Within DFT (LDA), AlIn$_3$PSb$_3$ in #160 is found to have an elastic stiffness coefficient c$_{33}$ of 100.5 GPa, an elastic stiffness coefficient c$_{44}$ of 22.43 GPa, a ν (Hill average) of 0.288, a Vickers hardness (empirical model) of 3.976 GPa, a longitudinal sound speed in the polycrystalline material of 4.070 km s⁻¹ and a transverse sound velocity v$_t$ of the polycrystalline aggregate of 2.222 km s⁻¹. the rubidium potassium copper oxide Rb$_3$K$_3$Cu$_2$O$_2$ in #115 was studied in DFT-PBE, where its elastic stiffness coefficient c$_{33}$ equals 33.21 GPa and its elastic stiffness coefficient c$_{44}$ equals 7.76 GPa. Mg$_2$ZrSiO$_6$ in #146 was studied in DFT-PBE, where its elastic stiffness coefficient c$_{33}$ equals 213.8 GPa, its elastic stiffness coefficient c$_{44}$ equals 77.12 GPa, its ν (Hill average) equals 0.256, its longitudinal sound speed in the polycrystalline material equals 7.892 km s⁻¹, its transverse sound velocity v$_t$ of the polycrystalline aggregate equals 4.521 km s⁻¹ and its Debye temperature derived from elastic moduli equals 688.2 K. BeCd$_2$S$_2$Se in #156 was studied in DFT-PBE, where its elastic stiffness coefficient c$_{33}$ equals 125.2 GPa, its elastic stiffness coefficient c$_{44}$ equals 14.58 GPa, its ν (Hill average) equals 0.390, its longitudinal sound speed in the polycrystalline material equals 4.009 km s⁻¹, its transverse sound velocity v$_t$ of the polycrystalline aggregate equals 1.701 km s⁻¹ and its Debye temperature derived from elastic moduli equals 200.9 K. the gallium aluminum antimonide GaAlSb$_2$ in #115 was studied in DFT-PBEsol, where its elastic stiffness coefficient c$_{33}$ equals 80.78 GPa and its elastic stiffness coefficient c$_{44}$ equals 37.92 GPa. Within DFT-PBEsol, PbAs$_2$O$_6$ in #162 (cell parameters taken from HgAs$_2$O$_6$) is found to have an elastic stiffness coefficient c$_{33}$ of 177.9 GPa, an elastic stiffness coefficient c$_{44}$ of 76.17 GPa, a ν (Hill average) of 0.327, a longitudinal sound speed in the polycrystalline material of 6.150 km s⁻¹, a transverse sound velocity v$_t$ of the polycrystalline aggregate of 3.122 km s⁻¹ and a Debye temperature derived from elastic moduli of 460.1 K. the cadmium zinc sulfide CdZn$_3$S$_4$ in #156 was studied in DFT-PBE, where its elastic stiffness coefficient c$_{33}$ equals 125.1 GPa and its elastic stiffness coefficient c$_{44}$ equals 22.66 GPa. Within DFT-PBE, Sc$_2$PN in #123 is found to have an elastic stiffness coefficient c$_{33}$ of 263.2 GPa, an elastic stiffness coefficient c$_{44}$ of 80.84 GPa, a ν (Hill average) of 0.205, a longitudinal sound speed in the polycrystalline material of 8.194 km s⁻¹, a transverse sound velocity v$_t$ of the polycrystalline aggregate of 4.989 km s⁻¹ and a Debye temperature derived from elastic moduli of 660.5 K. Within DFT-PBEsol, the lithium silver indium sulfide LiAgIn$_2$S$_4$ in #82 (cell parameters taken from LiAgIn$_2$Se$_4$) is found to have an elastic stiffness coefficient c$_{33}$ of 43.29 GPa and an elastic stiffness coefficient c$_{44}$ of 23.27 GPa. Within DFT-PBEsol, molybdenum dinitride in #194 is found to have an elastic stiffness coefficient c$_{33}$ of 995.5 GPa, an elastic stiffness coefficient c$_{44}$ of 224.9 GPa, a ν (Hill average) of 0.243, a longitudinal sound speed in the polycrystalline material of 9.370 km s⁻¹, a transverse sound velocity v$_t$ of the polycrystalline aggregate of 5.458 km s⁻¹ and a Debye temperature derived from elastic moduli of 856.8 K. Rb$_5$Cl$_4$I in #123 was studied in DFT-PBE, where its elastic stiffness coefficient c$_{33}$ equals 30.99 GPa and its elastic stiffness coefficient c$_{44}$ equals 2.48 GPa. the niobium tungsten sulfide NbWS$_4$ in #187 was studied in GFN1-xTB (tight binding), where its elastic stiffness coefficient c$_{33}$ equals 90.70 GPa and its elastic stiffness coefficient c$_{44}$ equals 3.78 GPa. Within DFT (LDA), the rubidium gallium fluoride RbGaF$_4$ in #119 (cell parameters taken from CsGaF$_4$) is found to have an elastic stiffness coefficient c$_{33}$ of 18.35 GPa and an elastic stiffness coefficient c$_{44}$ of 5.99 GPa. Within DFT-PBEsol, CuPt-ordered GaAlAs2 in R3m is found to have an elastic stiffness coefficient c$_{33}$ of 143.7 GPa and an elastic stiffness coefficient c$_{44}$ of 32.82 GPa. Within DFT-PBEsol, wurtzite boron nitride is found to have an elastic stiffness coefficient c$_{33}$ of 1048 GPa, an elastic stiffness coefficient c$_{44}$ of 333.1 GPa, a ν (Hill average) of 0.122, a Vickers hardness (empirical model) of 58.78 GPa, a longitudinal sound speed in the polycrystalline material of 16.07 km s⁻¹ and a transverse sound velocity v$_t$ of the polycrystalline aggregate of 10.54 km s⁻¹. As measured, BN (P63mc) has a Knoop hardness of 34 GPa (wurtzite (w-BN)), a longitudinal speed of sound of 16000 m/s (wurtzite, orientational average, inelastic X-ray scattering) and a transverse speed of sound of 11450 m/s (wurtzite, orientational average, inelastic X-ray scattering). As measured, BN (cubic, F-43m) has a Poisson's ratio of 0.12. Within DFT-PBE, MgB2TiO6 in R-3 is found to have an elastic stiffness coefficient c$_{33}$ of 191.8 GPa and an elastic stiffness coefficient c$_{44}$ of 62.84 GPa. Within DFT-PBEsol, Ge$_3$Si in #115 is found to have an elastic stiffness coefficient c$_{33}$ of 126.7 GPa, an elastic stiffness coefficient c$_{44}$ of 65.25 GPa, a ν (Hill average) of 0.212, a Vickers hardness (empirical model) of 8.049 GPa, a longitudinal sound speed in the polycrystalline material of 5.604 km s⁻¹ and a transverse sound velocity v$_t$ of the polycrystalline aggregate of 3.388 km s⁻¹. Within DFT-r2SCAN, BaK2S2 in P-3m1 is found to have an elastic stiffness coefficient c$_{33}$ of 37.20 GPa, an elastic stiffness coefficient c$_{44}$ of 16.26 GPa, a ν (Hill average) of 0.291, a longitudinal sound speed in the polycrystalline material of 4.076 km s⁻¹, a transverse sound velocity v$_t$ of the polycrystalline aggregate of 2.214 km s⁻¹ and a Debye temperature derived from elastic moduli of 229.9 K. the copper cadmium titanium selenide Cu$_2$CdTiSe$_4$ in #121 was studied in DFT-r2SCAN, where its elastic stiffness coefficient c$_{33}$ equals 80.46 GPa, its elastic stiffness coefficient c$_{44}$ equals 20.38 GPa, its ν (Hill average) equals 0.380, its longitudinal sound speed in the polycrystalline material equals 4.056 km s⁻¹, its transverse sound velocity v$_t$ of the polycrystalline aggregate equals 1.787 km s⁻¹ and its Debye temperature derived from elastic moduli equals 210.2 K. Within DFT-PBE, MgGa2Sb2 in R-3m is found to have an elastic stiffness coefficient c$_{33}$ of 75.62 GPa and an elastic stiffness coefficient c$_{44}$ of 16.27 GPa. Al$_2$PAs in #115 was studied in DFT (LDA), where its elastic stiffness coefficient c$_{33}$ equals 119.0 GPa, its elastic stiffness coefficient c$_{44}$ equals 56.73 GPa, its ν (Hill average) equals 0.268, its Vickers hardness (empirical model) equals 6.612 GPa, its longitudinal sound speed in the polycrystalline material equals 6.676 km s⁻¹ and its transverse sound velocity v$_t$ of the polycrystalline aggregate equals 3.757 km s⁻¹. Within PBE+D3(BJ), α-quartz germanium oxide in #152 is found to have an elastic stiffness coefficient c$_{33}$ of 115.0 GPa, an elastic stiffness coefficient c$_{44}$ of 33.70 GPa, a ν (Hill average) of 0.241, a longitudinal sound speed in the polycrystalline material of 4.339 km s⁻¹, a transverse sound velocity v$_t$ of the polycrystalline aggregate of 2.534 km s⁻¹ and a Debye temperature derived from elastic moduli of 351.0 K. Measurements on it find a C33 of 118.8 GPa (single crystal, Brillouin scattering), a C44 of 37 GPa (single crystal, Brillouin scattering), a longitudinal speed of sound of 4.1 km/s (α-quartz, polycrystal) and a transverse speed of sound of 2.55 km/s (α-quartz, polycrystal). Measurements on GeO2 (amorphous) find a Poisson's ratio of 0.192 and a Debye temperature of 309 K (low-temperature limit). Within DFT-PBEsol, vanadium trioxide in #166 is found to have an elastic stiffness coefficient c$_{33}$ of 40.11 GPa, an elastic stiffness coefficient c$_{44}$ of 20.67 GPa, a ν (Hill average) of 0.365, a longitudinal sound speed in the polycrystalline material of 6.489 km s⁻¹, a transverse sound velocity v$_t$ of the polycrystalline aggregate of 2.987 km s⁻¹ and a Debye temperature derived from elastic moduli of 381.5 K. Measurements on V2O3 (phase not stated) find a Debye temperature of 585 K (0.4 to 30 K, calorimetric, low-temperature phase range). Measurements on V2O3 (α-Al2O3 type (trigonal), R-3c) find a Poisson's ratio of 0.294 (single crystal, 298 K, Hill average, ultrasonic pulse), a longitudinal speed of sound of 7.517 km/s (single crystal, 273 K, Hill average, ultrasonic pulse) and a transverse speed of sound of 4.058 km/s (single crystal, 273 K, Hill average, ultrasonic pulse). intermetallic Sr$_5$In$_4$Al in #123 was studied in DFT-PBEsol, where its elastic stiffness coefficient c$_{33}$ equals 45.26 GPa and its elastic stiffness coefficient c$_{44}$ equals 33.29 GPa.